Calculations on ScGaO$_3$ (R3c, no. 161) with PET-OMAD-S (machine-learned potential) (remark: without LO-TO splitting) yield a highest zone-center phonon of 636 cm⁻¹.
Calculations on strontium cerium oxide (P3m1, no. 156) with DFT-r2SCAN yield a volume of 15.4 Å³ per atom.
Calculations on nickel tantalate (P$\bar{1}$, no. 2) ((001) plane strained biaxially by +2%) with DFT-PBEsol (remark: doubtful: the result may have an error that comes from the set-up or the analysis) yield an electron effective mass of 5.49 electron masses.
Calculations on a 2D sheet of ordered W$_{0.5}$Mo$_{0.5}$Te$_2$ (-1.6% equibiaxial in-plane strain) with DFT-PBE (remark: without LO-TO splitting) yield a highest zone-center phonon of 281 cm⁻¹.
Calculations on GaAl$_2$As$_2$P (Cm, no. 8) (uniaxially strained by +3.6% along [100]) with DFT-PBE yield a longest distance from As to its first shell of neighbours of 2.542 Å and a mean transverse strain of -0.675 %.
Calculations on Li$_2$CoCl$_4$ (Cmmm, no. 65) (uniaxially strained by +1% along [010]) with DFT-PBEsol yield a magnetic moment of 0.43 μB per atom. In experiments on unstrained Li2CoCl4 (Cmmm), the saturation moment per atom is 0.34 μB (powder, in a saturating field, 2.5 K, SQUID magnetisation at 70 kOe).
With PBE+D3(BJ), we obtain for ordered ScSbSe$_{0.5}$Te$_{2.5}$ (Cm, no. 8) a volume of 29.3 Å³ per atom.
Calculations on AlBN$_2$ (P3m1, no. 156) ((0001) plane strained biaxially by -4.5%) with HSE06@PBE yield a theoretical band gap of 4.47 eV.